First-principles data

Within PBE+D3(BJ), HfZr3Se8 (P-3m1) (+1.6% biaxial strain in the (0001) plane, other dimensions held) is found to have a computed smallest direct gap of 0.303 eV.
As measured, In2CdO4 (Fd-3m) at ambient pressure has a volume of 13.75 Å³/atom (diffraction). In2CdO4 (I4/mmm) (at 4 GPa) was studied in PBEsol, where its volume equals 13 Å³ per atom.
In experiments on Sn (β (tetragonal), I41/amd), the Young's modulus is 44 GPa. In experiments on Sn (β, I41/amd), the shear modulus is 18 GPa. hexagonal diamond Sn (P63/mmc) was studied in MACE-MPA-0 (machine-learned potential), where its shear modulus (Hill average) equals 15.97 GPa, its Young's modulus (Hill average) equals 42.14 GPa, its elastic constant C11 equals 54.27 GPa, its elastic constant C12 equals 30.83 GPa, its elastic constant C13 equals 24.35 GPa and its elastic constant C33 equals 86.87 GPa.
Cu7Al (R-3m) (-1.6% biaxial strain in the (11-20) plane) was studied in PET-MAD-S 1.6 (machine-learned potential), where its energy relative to the unstrained cell equals 4.906 meV/atom and its mean in-plane stress, positive in tension equals -4.084 GPa.